formula  space group  case  experiment  theory  remark  result
Hf3Ge  P42/n  -  -  r2SCAN+rVV10  -  volume 20.0 Å³ per atom
cubic Bi₃Al₅O₁₂  Ia3̄d, no. 230  iron-for-aluminum substitution  -  the study of a defect (r2SCAN, against HSE06's band edges)  -  ΔHf of the defect at EF = E_VBM + Eg/2 in its most favorable growth limit 0.07 eV; mid-gap defect formation energy minimised over sites and allowed chemical potentials 0.07 eV
cubic BaBi₃  Pm3̄m, no. 221  (3 3 1) facet  -  DFT-r2SCAN  -  surface energy γ 0.33 J m⁻²
Ca3Ta2O8  I41/a  -  -  DD-r2SCANH with spin-orbit coupling  -  smallest vertical gap relative to the band gap Eg, both from DD-r2SCANH 0.04 eV
ScSnO  P4/nmm  (001) surface  -  DFT-r2SCAN  on the Sc side of (001), with the saddle 0.42 eV below the gas  DFT-r2SCAN reaction barrier for NH₃ dissociation starting from the free molecule and clean surface 0.00 eV
sodalite-type Ca₄Al₆O₁₂Te  -  (3 2 1) facet  -  DFT-r2SCAN  may be polar  surface energy γ 1.35 J m⁻²
rhombohedral thallium antimony telluride  R3̄m, no. 166  -  volume 32.93 Å³/atom (diffraction)  DFT-HSE06  -  volume 34.0 Å³ per atom
rhombohedral calcium trifluoromethanesulfonate  R3̄, no. 148  -  -  r2SCAN+rVV10  -  calculated band gap 7.31 eV